First-principles data

Compound & Symmetry & Case & Method & Remark & Result & experiment \\
\hline
wurtz-stannite AgCd$_2$GaSe$_4$ & Pmn2$_1$, orthorhombic & - & PBEsol & - & formation energy per atom -0.49 eV atom⁻¹ & - \\
BaMgAl$_3$ & I$\bar{4}$m2, tetragonal & - & PBEsol & without LO-TO splitting & top zone-centre optical mode 322 cm-1 & - \\
Fr$_2$CsHF$_2$ & C2/m, monoclinic & - & PBEsol & - & longitudinal sound velocity v$_l$ (polycrystalline) 2.269 km s⁻¹; polycrystalline shear wave velocity 1.246 km s⁻¹; Debye temperature Θ$_D$ from the average sound velocity 134.8 K & - \\
MgFeNi2C & P4/mmm & - & PBEsol & - & net magnetization 0.02 μ_B/atom & - \\
Mo$_2$IrNi & P4/mmm, tetragonal & - & PET-OMat-S (machine-learned potential) & - & single-crystal elastic constant C44 171.3 GPa; ν$_H$ 0.305; longitudinal sound velocity v$_l$ (polycrystalline) 5.712 km s⁻¹; polycrystalline shear wave velocity 3.026 km s⁻¹; Debye temperature Θ$_D$ from the average sound velocity 417.2 K & - \\
Nb$_3$N$_5$ & Cmcm, orthorhombic & - & r2SCAN & - & static dielectric constant κ 62.7 & - \\
ZrNiZnAl & P$\bar{3}$m1, trigonal & - & PET-OMat-S (machine-learned potential) & - & frequency of the lowest Γ-point optical mode (negative values denote imaginary frequencies) 111.0 cm-1 & - \\
Li$_2$GeSe$_3$ & Imm2, orthorhombic & (001) biaxial strain, ε$_∥$ = +2%, ε$_⊥$ = 0 & PET-MAD-S 1.6+D3(BJ) (machine-learned potential) & without LO-TO splitting & top zone-centre optical mode 356 cm-1 & - \\
MoB$_2$ & P6$_3$/mmc, hexagonal & - & PBEsol & without LO-TO splitting & top zone-centre optical mode 925 cm-1 & - \\
Ba$_2$La$_4$SO$_7$ & R3m, rhombohedral & ε$_{biax}$ = +1.5% in the (0001) plane & PBEsol+D3(BJ) & - & computed smallest valence-to-conduction band gap at the same k-point 3.402 eV & - \\
AcAg$_2$BSe$_4$ & I222, orthorhombic & - & PBEsol & - & Debye temperature Θ$_D$ from the average sound velocity 214.9 K & - \\
YFeAl$_2$ & Cmcm, orthorhombic & - & PET-OMat-S (machine-learned potential) & without LO-TO splitting & top zone-centre optical mode 327 cm-1 & - \\
La$_2$AgAu & R$\bar{3}$m, rhombohedral & - & WC & - & electronic DOS in a window of about ±0.2 eV centered on the Fermi energy 1.163 states/eV per atom; mean Fermi speed 2.913 10⁵ m/s & - \\
LaCuGaAl$_2$ & Imm2, orthorhombic & - & r2SCAN & - & volume 19.4 Å^3/atom & - \\
LuTaO4 & I-4m2 & - & DD-r²SCANH & - & computed smallest valence-to-conduction band gap at the same k-point 5.539 eV & - \\
BaPt & R$\bar{3}$m, rhombohedral & - & PET-OMat-S (machine-learned potential) & - & formation energy per atom -0.65 eV atom⁻¹ & - \\
NiTe & R-3m & - & rVV10 & - & volume 22.2 Å^3/atom & NiTe (P63/mmc): volume = 18.15 Å³/atom (diffraction) \\
ScGa2N3 & Immm & - & r²SCANh & - & computed smallest valence-to-conduction band gap at the same k-point 2.990 eV & - \\
ordered Hf$_{0.5}$Ti$_{1.5}$Ga & P$\bar{3}$m1, trigonal & - & LDA & - & electronic DOS in a window of about ±0.2 eV centered on the Fermi energy 1.083 states/eV per atom & - \\
Na$_7$TaO$_6$ & R3, rhombohedral & - & r2SCAN & - & static dielectric constant κ 11.2 & - \\
ZrWNb$_2$N$_4$ & P3m1, trigonal & - & HSE06 & - & computed band gap E$_g$ 0.00 eV & - \\
Rh3Pt3Au2Zn4 & I4/mmm & - & BLYP & doubtful: it includes the strain energy of another functional's geometry & formation energy per atom -0.19 eV atom⁻¹ & - \\
Cs$_2$CaCd$_2$Te$_4$ & C2/m, monoclinic & - & SOGGA11 & - & formation energy per atom -0.99 eV atom⁻¹ & - \\
VRuIrGa & F-43m & - & PBEsol+DMFT & - & largest local d moment surviving at long times in the paramagnet 0.828 μ_B; largest equal-time local magnetic moment of any d shell 1.941 μ_B; QP mass enhancement 1.699 & - \\